Calculated properties

Compound & Symmetry & System & Method & Remark & Volume [Å³ per atom] & expt. \\
\hline
PbAu2O4 & I41/a & - & MACE-MPA-0 (machine-learned potential) & - & 14.6 & - \\
LiFeNbO4 & Imma, no. 74 & under uniaxial strain of -2.4% in the [100] direction & PET-OMat-S (machine-learned potential) & - & 11.9 & - \\
HfRuN2 & P-6m2, no. 187 & - & PET-OMat-S (machine-learned potential) & - & 11.2 & - \\
Ge2SiC & R3m, no. 160 & - & LDA & - & 18.2 & - \\
Ge2Sb2S5 & Cm & - & PBE & - & 25.0 & - \\
M'-type yttrium tantalate & - & +1% (010) biaxial strain & PBE & - & 12.7 & unstrained YTaO4 (P2/c): volume = 12.21 Å³/atom (diffraction) \\
ordered CuMnAs0.5P0.5 & P4mm, no. 99 & - & SevenNet-l3i5 (machine-learned potential) & not the ground state & 13.0 & - \\
ordered Sn0.25Si0.25Ge0.5 & P3m1, no. 156 & under uniaxial strain of -3% in the [1-100] direction & MACE-MPA-0 (machine-learned potential) & - & 25.0 & - \\
ordered Mg0.5Zn0.5Se0.25Te0.75 & Fmm2, no. 42 & - & PET-OMAD-S (machine-learned potential) & - & 28.9 & - \\
SnSi6C7 & R3m, no. 160 & at 8 GPa & PBE & - & 10.9 & - \\
SiO2 & I41/amd & - & LDA & - & 8.5 & SiO2 (P3221): volume = 12.55 Å³/atom (diffraction) \\
Ti2CN & Pmm2 & +0.8% uniaxial strain along [010] & PET-OMat-S (machine-learned potential) & - & 10.3 & - \\
ordered CuGa0.5Al0.5Se2 & I-4, no. 82 & - & PBE & - & 22.5 & - \\
ordered SrHf0.5Ti0.5O3 & Pmm2, no. 25 & under uniaxial strain of +1% in the [010] direction & SevenNet-l3i5+D3(BJ) (machine-learned potential) & - & 13.2 & - \\
Nb2CrN3 & P-6m2, no. 187 & at 4 GPa & LDA & doubtful & 9.5 & - \\
B8 iron(II) oxide & - & - & PET-OMat-S (machine-learned potential) & doubtful: it relaxed to a cell whose proportions differ from the given one's by over 8% & 10.6 & FeO (R-3m): volume = 10.07 Å³/atom (8 K, diffraction) \\
MgZn5O6 & P31m, no. 157 & -1% (10-10) biaxial strain & LDA & - & 11.2 & - \\
body-centered cubic gold & - & - & MS2 & - & 17.0 & Au (Fm-3m): volume = 16.88 Å³/atom (293 K, diffraction) \\
InBAsSb & R3m & - & PBE & - & 21.6 & - \\
Ba2PbTiO6 & Fm-3m, no. 225 & - & SevenNet-l3i5+D3(BJ) (machine-learned potential) & - & 14.5 & - \\
chalcopyrite silver gallium selenide & - & +4.5% (001) biaxial strain & PET-MAD-S 1.6+D3(BJ) (machine-learned potential) & - & 24.7 & unstrained AgGaSe2 (I-42d): volume = 24.42 Å³/atom (diffraction) \\
defect chalcopyrite zinc indium telluride & - & at 1.5 GPa & PET-OMat-S (machine-learned potential) & - & 33.4 & - \\
Ga6P3AsSb2 & Pm, no. 6 & - & SevenNet-0 (machine-learned potential) & - & 23.8 & - \\
HfSi4C5 & P3m1, no. 156 & - & GFN1-xTB (tight binding) & - & 12.3 & - \\